{"compound": "rhombohedral cesium dibromoiodide", "space_group": "R-3m", "method": "r2SCAN", "volume [A^3/atom]": 40.8}
{"compound": "monoclinic BaF2O5P2", "space_group": "C2", "method": "LDA", "volume [A^3/atom]": 13.1}
{"compound": "K3PdC2", "space_group": "Pmmm", "method": "PBEsol", "volume [A^3/atom]": 32.2}
{"compound": "cubic calcium scandate", "space_group": "Fd-3m", "method": "r2SCAN", "volume [A^3/atom]": 13.3, "observed": "CaSc2O4 (Pnma): volume 11.80 Å³/atom (diffraction)"}
{"compound": "ZnPt(CN)4", "space_group": "P42/mcm", "method": "r²SCAN+rVV10", "volume [A^3/atom]": 18.9}
{"compound": "tetragonal sodium lanthanum oxide", "space_group": "P4/nmm", "method": "r2SCAN", "volume [A^3/atom]": 20.1}
{"compound": "hexagonal BaHgSn", "space_group": "P63mc", "method": "r²SCAN+rVV10", "volume [A^3/atom]": 33.3, "observed": "BaHgSn (P63/mmc): volume 33.17 Å³/atom (diffraction)"}
{"compound": "cubic CdLi2Th", "space_group": "Fm-3m", "method": "r2SCAN", "volume [A^3/atom]": 21.4}
{"compound": "monoclinic FH2NSn", "space_group": "P21/m", "method": "HSE06+D3", "volume [A^3/atom]": 11.6}
{"compound": "orthorhombic GaVZr", "space_group": "Cmcm", "method": "r2SCAN", "volume [A^3/atom]": 16.8}
{"compound": "tetragonal CuGa5Se8", "space_group": "P-4", "method": "r2SCAN", "volume [A^3/atom]": 23.9}
{"compound": "Ba2PtTe", "space_group": "Fm-3m", "method": "r²SCAN+rVV10", "volume [A^3/atom]": 32.5}